HgZrTe₂ (R3̄m) by DFT-r2SCAN → theoretical bandgap energy 0.00 eV
Co₂Si (P6̄2m) by DFT-r2SCAN → density of states within about 0.2 eV of the Fermi energy 0.225 states/eV per atom, spin polarization near E_F 2.92 %, highest spin moment of any atom 1.399 μB
OCl₂ (I4₁/amd) by G0W0+BSE → binding energy of the first direct exciton 1.836 eV
Ba4SrAu2S7O (Cm), -1.5% biaxial strain in the (100) plane by PET-MAD-S 1.6 (machine-learned potential) → atomic volume 26.0 A^3/atom
Zr₃HfSc (Cm), under biaxial strain of +2.4% in the (001) plane, other dimensions fixed by DFT-r2SCAN → lowest Γ-point phonon frequency excluding acoustic modes (imaginary reported as negative) 77.04 1/cm
CsRbSn2O3 (R-3m), -2.4% biaxial strain in the (10-10) plane, other dimensions held by DFT-HSE06 (remark: without LO-TO splitting) → highest Γ-point phonon frequency 716 1/cm
Lu₂Ba₃O₇ (I4/mmm), under biaxial strain of -1% in the (110) plane by DFT-r2SCAN → strain component in the direction normal to (110) 0.769 %
In₂Ga₂N₃As (Cm) by TPSS (remark: doubtful: it includes the strain energy of another functional's geometry) → formation energy from the elements 0.11 eV per atom
Al₄GaSbAs₄ (Imm2), under 6 GPa by GFN1-xTB (tight binding) → atomic volume 21.2 A^3/atom
AlAg (Pmma) by PET-OMAD-S (machine-learned potential) → formation energy from the elements -0.06 eV per atom
Al₄InN₂As₃ (R3m), fixed InAl₄N₂P₃ cell by DFT-HSE06 → theoretical bandgap energy 0.00 eV
CdBaF₄ (Cmc2₁) by DFT-PBEsol → CBM effective mass 0.57 m0
GdOF (P4/nmm) by DFT-PBEsol (remark: without LO-TO splitting) → highest Γ-point phonon frequency 522 1/cm
Cs₃PS₃ (R3m) by DFT-PBEsol (remark: doubtful) → CBM effective mass 0.68 m0
NiCo₃AgNb (R3m) by WC → density of states within about 0.2 eV of the Fermi energy 1.047 states/eV per atom, spin polarization near E_F -44.75 %, highest spin moment of any atom 1.020 μB
Mo₉W₂Nb (Immm) by DFT-PBEsol → atomic volume 15.5 A^3/atom
B4 MgSe, uniaxially strained by +1.5% along [11̄00] by DFT-r2SCAN → mean ε_trans -0.513 %
Cd₆Se₅S (P31m) by B3LYP → theoretical bandgap energy 1.88 eV
MoWN4 (Pmm2) by B1WC → theoretical bandgap energy 1.77 eV
ordered ZnTe₀.₇₅Se₀.₂₅ (Cm) by DFT-PBEsol → density 4.779 g/cc, mean NN distance 2.529 Å, unit-cell parameter a 15.14 Å, b lattice parameter 4.212 Å, cell length c 10.73 Å, cell angle beta (conventional cell) 132.7 °
V₄CoTiHf₂Ge₄ (Amm2) by DFT-PBEsol (remark: without LO-TO splitting) → highest Γ-point phonon frequency 337 1/cm
SiO₂ (C222₁), under 4 GPa by DFT-PBEsol → theoretical direct band gap 5.754 eV; vs experiment: SiO2 (P42/mnm) at ambient pressure: optical gap = 8.75 eV (single crystal, 290 K, optical absorption threshold)
laitakarite (Bi₄Se₃), under biaxial strain of +1% in the (0001) plane by SevenNet-0+D3(BJ) (machine-learned potential) → atomic volume 30.2 A^3/atom; vs experiment: unstrained Bi4Se3 (R-3m): volume = 30.08 Å³/atom (diffraction)
ordered Cs₀.₅Rb₁.₅Se (P4̄m2) by PET-OMat-S (machine-learned potential) (remark: without LO-TO splitting) → highest Γ-point phonon frequency 99 1/cm